Computed values

Crystal & Symmetry & Case & Functional & Remark & Result & experimental value \\
\hline
monoclinic InGaAlPAs$_2$ & Cm & - & DFT-r2SCAN & - & lattice constant a 13.45 angstrom; unit-cell parameter b 4.063 angstrom; cell parameter along the c axis 5.757 angstrom; mass density 4.584 g/cm³; average nearest-neighbor distance ⟨d$_{NN}$⟩ 2.426 angstrom; mean bond length at the Ga site for 4-fold coordination 2.439 angstrom & - \\
monoclinic ordered Mg$_{0.5}$Hg$_{0.5}$Te & C2/m & - & DFT-PBEsol & doubtful & lattice constant a 7.861 angstrom; cell parameter along the c axis 7.035 angstrom & - \\
ZnAs & Pbca & at 12 GPa & DFT-r2SCAN & - & lattice constant a 5.431 angstrom; unit-cell parameter b 6.990 angstrom; cell parameter along the c axis 7.230 angstrom; mass density 6.791 g/cm³; average nearest-neighbor distance ⟨d$_{NN}$⟩ 2.370 angstrom; smallest first-neighbour distance of arsenic 2.370 angstrom & ZnAs (Pbca): a = 5.661, b = 7.277, c = 7.56 Å (100 K, diffraction, on the paper's own axes) \\
zinc-blende beryllium telluride & - & - & DFT-r2SCAN & - & lattice constant a 5.663 angstrom; mass density 4.997 g/cm³; average nearest-neighbor distance ⟨d$_{NN}$⟩ 2.452 angstrom; smallest first-neighbour distance of tellurium 2.452 angstrom; maximum first-shell bond length around tellurium 2.452 angstrom & a = 5.626 Å (sphalerite, 298 K), density = 5.09 g/cm³ \\